Relaxed structures from a DFT study of interstitial Zn in AlP (F-43m)

They can include metastable forms, forms that only their symmetry keeps from distorting, and reference structures, such as a clean host or a free molecule. Many lattices were held, and may come from another functional.

A supercell with the defect (32 Al, 32 P and 1 Zn atoms, charge +2), relaxed in r2SCAN:
65
Lattice="0 10.945 0 -10.945 0 0 0 0 10.945" pbc="T T T"
Al -5.472 0 0.007
Al -8.199 2.746 0.009
Al -5.472 5.473 0.008
Al 0 5.473 0.007
Al -2.745 8.2 0.009
Al 0 0 0.112
Al -2.787 2.788 0.051
Al -8.157 8.158 0.051
P -9.561 1.384 1.384
P -4.109 1.361 1.372
P -6.839 4.106 1.371
P -1.362 4.107 1.372
P -9.584 6.836 1.372
P -4.108 6.838 1.371
P -6.838 9.583 1.372
P -1.385 9.56 1.384
Al -8.202 0 2.736
Al -2.743 0 2.736
Al -5.472 2.745 2.736
Al 0 2.744 2.736
Al -8.2 5.473 2.736
Al -2.744 5.473 2.736
Al -5.472 8.201 2.736
Al 0 8.202 2.736
P -6.838 1.361 4.101
P -1.385 1.384 4.09
P -9.584 4.107 4.101
P -4.108 4.106 4.103
P -6.839 6.838 4.102
P -1.362 6.836 4.101
P -9.561 9.56 4.09
P -4.109 9.583 4.101
Al 0 0 5.359
Al -8.157 2.788 5.421
Al -2.787 8.158 5.421
Al -5.472 0 5.465
Al -2.745 2.746 5.463
Al -5.472 5.473 5.464
Al 0 5.473 5.465
Al -8.199 8.2 5.463
P -9.569 1.376 6.833
P -4.12 1.384 6.825
P -6.838 4.107 6.848
P -1.385 4.119 6.825
P -9.561 6.825 6.825
P -4.109 6.836 6.848
P -6.826 9.56 6.825
P -1.377 9.567 6.833
Al -8.096 0 8.208
Al -2.849 0 8.208
Zn 0 -0.001 8.208
Al -5.472 2.744 8.208
Al 0 2.849 8.208
Al -8.202 5.473 8.208
Al -2.743 5.473 8.208
Al 0 8.096 8.208
Al -5.472 8.202 8.208
P -6.826 1.384 9.594
P -1.377 1.376 9.586
P -9.561 4.119 9.594
P -4.109 4.107 9.571
P -6.838 6.836 9.571
P -1.385 6.825 9.594
P -9.569 9.568 9.586
P -4.12 9.56 9.594

A supercell with the defect (108 Al, 108 P and 1 Zn atoms, charge +2), relaxed in r2SCAN:
217
Lattice="0 16.4175 0 -16.4175 0 0 0 0 16.4175" pbc="T T T"
Al -5.496 0.002 0.009
Al -13.668 2.749 0.013
Al -8.21 2.741 0.004
Al -10.94 5.478 0.003
Al -5.48 5.48 0.006
Al -0.002 5.495 0.009
Al -13.677 8.208 0.004
Al -8.209 8.209 0.003
Al -2.741 8.209 0.005
Al -16.415 10.922 0.009
Al -10.938 10.937 0.006
Al -5.478 10.939 0.003
Al -8.208 13.677 0.005
Al -2.75 13.667 0.014
Al -10.923 16.415 0.009
Al -0.001 -0.001 0.121
Al -2.794 2.794 0.058
Al -13.623 13.623 0.058
P -15.032 1.386 1.39
P -9.573 1.371 1.374
P -4.109 1.358 1.373
P -12.308 4.11 1.374
P -6.841 4.105 1.369
P -1.359 4.109 1.373
P -15.047 6.845 1.374
P -9.576 6.842 1.37
P -4.106 6.84 1.369
P -12.313 9.577 1.369
P -6.842 9.575 1.37
P -1.372 9.572 1.374
P -15.06 12.308 1.373
P -9.577 12.312 1.369
P -4.111 12.307 1.375
P -6.845 15.046 1.374
P -1.387 15.03 1.391
P -12.309 15.059 1.373
Al -8.209 0 2.742
Al -10.94 2.739 2.741
Al -5.48 2.743 2.744
Al -13.678 5.478 2.741
Al -8.209 5.476 2.739
Al -2.743 5.48 2.744
Al -10.942 8.209 2.739
Al -5.476 8.209 2.739
Al 0 8.208 2.742
Al -13.675 10.937 2.744
Al -8.209 10.942 2.739
Al -2.74 10.939 2.742
Al -10.938 13.675 2.744
Al -5.478 13.678 2.742
Al -2.745 0.002 2.759
Al -0.003 2.745 2.759
Al -16.415 13.672 2.759
Al -13.673 16.415 2.759
P -12.308 1.371 4.108
P -6.842 1.368 4.105
P -1.369 1.369 4.11
P -15.047 4.11 4.108
P -9.576 4.106 4.105
P -4.105 4.105 4.105
P -12.311 6.842 4.105
P -6.841 6.841 4.105
P -1.369 6.841 4.105
P -15.05 9.576 4.105
P -9.577 9.576 4.105
P -4.107 9.575 4.106
P -12.313 12.312 4.105
P -6.842 12.311 4.106
P -1.372 12.307 4.109
P -15.049 15.048 4.11
P -9.576 15.049 4.105
P -4.11 15.046 4.109
Al -10.94 0 5.472
Al -5.478 0 5.473
Al 0 0 5.472
Al -13.676 2.741 5.471
Al -8.208 2.74 5.472
Al -2.741 2.741 5.473
Al -10.942 5.476 5.472
Al -5.475 5.476 5.473
Al 0 5.478 5.472
Al -13.678 8.209 5.472
Al -8.209 8.209 5.472
Al -2.739 8.209 5.473
Al -10.942 10.942 5.473
Al -5.476 10.942 5.473
Al 0 10.94 5.473
Al -13.677 13.677 5.473
Al -8.209 13.678 5.473
Al -2.741 13.677 5.472
P -15.048 1.369 6.835
P -9.576 1.368 6.839
P -4.11 1.371 6.837
P -12.312 4.106 6.84
P -6.842 4.106 6.839
P -1.371 4.11 6.836
P -15.05 6.842 6.839
P -9.576 6.841 6.84
P -4.106 6.842 6.84
P -12.311 9.576 6.839
P -6.841 9.576 6.84
P -1.369 9.576 6.84
P -15.047 12.308 6.837
P -9.576 12.311 6.84
P -4.106 12.312 6.841
P -12.308 15.046 6.836
P -6.842 15.049 6.84
P -1.369 15.048 6.836
Al -13.672 0.003 8.186
Al -8.209 0 8.203
Al -16.415 2.745 8.186
Al -10.937 2.744 8.2
Al -5.477 2.739 8.204
Al -13.674 5.481 8.2
Al -8.208 5.476 8.205
Al -2.739 5.478 8.204
Al -10.942 8.209 8.205
Al -5.475 8.209 8.206
Al 0 8.209 8.203
Al -13.678 10.94 8.204
Al -8.209 10.942 8.206
Al -2.743 10.937 8.201
Al -10.94 13.678 8.204
Al -5.48 13.675 8.201
Al -0.002 13.673 8.186
Al -2.745 16.415 8.186
P -12.308 1.359 9.571
P -6.845 1.371 9.572
P -1.386 1.386 9.554
P -15.059 4.11 9.571
P -9.576 4.106 9.576
P -4.11 4.11 9.571
P -12.312 6.841 9.576
P -6.842 6.842 9.575
P -1.371 6.845 9.572
P -15.047 9.573 9.572
P -9.576 9.576 9.575
P -4.105 9.577 9.576
P -12.308 12.308 9.571
P -6.841 12.312 9.576
P -1.359 12.309 9.573
P -15.031 15.032 9.554
P -9.573 15.046 9.572
P -4.109 15.059 9.573
Al 0 0 10.824
Al -10.922 0.003 10.936
Al -8.207 2.741 10.94
Al -2.749 2.749 10.932
Al -13.621 2.796 10.885
Al -16.415 5.495 10.936
Al -10.937 5.481 10.938
Al -5.477 5.478 10.942
Al -13.676 8.21 10.94
Al -8.208 8.209 10.941
Al -2.741 8.208 10.941
Al -10.94 10.94 10.942
Al -5.48 10.937 10.938
Al -0.003 10.923 10.936
Al -2.795 13.623 10.887
Al -13.668 13.668 10.932
Al -8.21 13.677 10.941
Al -5.495 16.415 10.936
P -15.039 1.378 12.303
P -9.572 1.369 12.312
P -4.127 1.386 12.295
P -12.308 4.11 12.322
P -6.845 4.11 12.31
P -1.386 4.127 12.295
P -15.048 6.846 12.312
P -9.576 6.842 12.313
P -4.11 6.845 12.31
P -12.308 9.573 12.31
P -6.842 9.576 12.314
P -1.369 9.572 12.312
P -15.032 12.291 12.295
P -9.573 12.308 12.31
P -4.109 12.308 12.323
P -12.291 15.032 12.295
P -6.846 15.048 12.312
P -1.377 15.04 12.305
Zn -16.415 0.001 13.68
Al -13.56 0 13.681
Al -8.209 0 13.681
Al -2.858 -0.001 13.682
Al -10.922 2.745 13.678
Al -5.495 2.745 13.684
Al 0 2.857 13.681
Al -13.672 5.495 13.678
Al -8.208 5.478 13.681
Al -2.745 5.495 13.684
Al -10.94 8.209 13.681
Al -5.478 8.208 13.681
Al 0 8.209 13.681
Al -13.673 10.923 13.684
Al -8.209 10.94 13.681
Al -2.745 10.922 13.679
Al -0.001 13.56 13.682
Al -10.923 13.673 13.684
Al -5.496 13.672 13.679
P -4.109 4.109 15.04
P -6.842 6.841 15.05
P -9.576 9.576 15.05
P -12.309 12.309 15.04
P -12.291 1.386 15.067
P -6.846 1.369 15.051
P -1.377 1.376 15.058
P -15.031 4.127 15.067
P -9.573 4.11 15.052
P -12.308 6.845 15.052
P -1.369 6.845 15.051
P -15.049 9.572 15.051
P -4.11 9.572 15.053
P -6.845 12.307 15.053
P -1.387 12.29 15.068
P -15.041 15.04 15.059
P -9.572 15.048 15.051
P -4.128 15.03 15.068

A supercell with the defect (32 Al, 32 P and 1 Zn atoms, charge +2), relaxed in HSE06 with r2SCAN's correction to the forces for the k-mesh:
65
Lattice="0 10.9393 0 -10.9393 0 0 0 0 10.9393" pbc="T T T"
Al -5.469 0 0.006
Al -8.195 2.745 0.009
Al -5.469 5.47 0.008
Al 0 5.47 0.006
Al -2.744 8.196 0.009
Al 0.001 0.001 0.114
Al -2.79 2.791 0.055
Al -8.149 8.15 0.055
P -9.555 1.384 1.384
P -4.107 1.36 1.372
P -6.835 4.104 1.371
P -1.361 4.106 1.372
P -9.579 6.832 1.372
P -4.105 6.834 1.37
P -6.833 9.578 1.372
P -1.385 9.554 1.384
Al -8.197 0 2.735
Al -2.741 0 2.734
Al -5.47 2.743 2.735
Al 0 2.742 2.735
Al -8.196 5.47 2.735
Al -2.743 5.47 2.734
Al -5.469 8.197 2.734
Al 0 8.198 2.734
P -6.834 1.36 4.099
P -1.385 1.384 4.087
P -9.579 4.106 4.099
P -4.106 4.104 4.1
P -6.835 6.834 4.1
P -1.361 6.832 4.098
P -9.555 9.554 4.087
P -4.107 9.578 4.098
Al 0 0 5.355
Al -8.15 2.79 5.415
Al -2.79 8.15 5.414
Al -5.47 0 5.462
Al -2.744 2.745 5.46
Al -5.47 5.47 5.462
Al 0 5.47 5.462
Al -8.195 8.195 5.46
P -9.56 1.379 6.825
P -4.119 1.384 6.82
P -6.834 4.106 6.845
P -1.385 4.117 6.821
P -9.555 6.82 6.82
P -4.107 6.832 6.844
P -6.822 9.554 6.821
P -1.381 9.558 6.824
Al -8.09 0 8.204
Al -2.849 0.001 8.204
Al -5.47 2.742 8.204
Al 0 2.85 8.204
Al -8.197 5.47 8.204
Al -2.741 5.47 8.204
Al 0.001 8.091 8.204
Al -5.469 8.198 8.204
Zn -0.002 10.938 8.205
P -6.822 1.384 9.59
P -1.381 1.38 9.585
P -9.555 4.118 9.59
P -4.107 4.106 9.566
P -6.833 6.832 9.566
P -1.385 6.821 9.589
P -9.559 9.558 9.585
P -4.119 9.554 9.589

A supercell with the defect (32 Al, 32 P and 1 Zn atoms, charge +2), relaxed in PBEsol with r2SCAN's correction to the forces for the k-mesh:
65
Lattice="0 10.9427 0 -10.9427 0 0 0 0 10.9427" pbc="T T T"
Al -5.472 0 0.004
Al -8.197 2.746 0.009
Al -5.471 5.472 0.007
Al 0 5.471 0.004
Al -2.745 8.197 0.01
Al 0 0 0.108
Al -2.79 2.789 0.054
Al -8.154 8.153 0.054
P -9.558 1.385 1.383
P -4.109 1.358 1.373
P -6.837 4.106 1.371
P -1.361 4.107 1.373
P -9.584 6.834 1.373
P -4.107 6.835 1.372
P -6.836 9.582 1.373
P -1.386 9.556 1.384
Al -8.202 0.001 2.735
Al -2.74 0 2.736
Al -5.471 2.744 2.735
Al 0.001 2.741 2.735
Al -8.198 5.472 2.735
Al -2.743 5.472 2.735
Al -5.471 8.2 2.735
Al 0 8.202 2.736
P -6.835 1.359 4.099
P -1.386 1.385 4.089
P -9.583 4.108 4.099
P -4.107 4.106 4.101
P -6.837 6.836 4.101
P -1.361 6.834 4.1
P -9.558 9.557 4.089
P -4.109 9.582 4.1
Al 0 0 5.363
Al -8.152 2.791 5.417
Al -2.79 8.153 5.418
Al -5.471 0.001 5.466
Al -2.745 2.746 5.461
Al -5.471 5.472 5.463
Al 0.001 5.472 5.466
Al -8.197 8.198 5.461
P -9.564 1.379 6.828
P -4.119 1.385 6.822
P -6.835 4.108 6.848
P -1.386 4.118 6.822
P -9.558 6.824 6.822
P -4.109 6.834 6.849
P -6.825 9.557 6.822
P -1.38 9.563 6.828
Al -8.099 0 8.207
Al -2.844 0 8.207
Zn -0.001 0 8.206
Al -5.471 2.741 8.206
Al 0 2.844 8.207
Al -8.202 5.472 8.206
Al -2.74 5.471 8.207
Al 0 8.099 8.207
Al -5.472 8.202 8.207
P -6.825 1.385 9.593
P -1.38 1.378 9.587
P -9.558 4.118 9.593
P -4.108 4.107 9.568
P -6.836 6.834 9.568
P -1.386 6.823 9.593
P -9.564 9.563 9.587
P -4.119 9.556 9.593
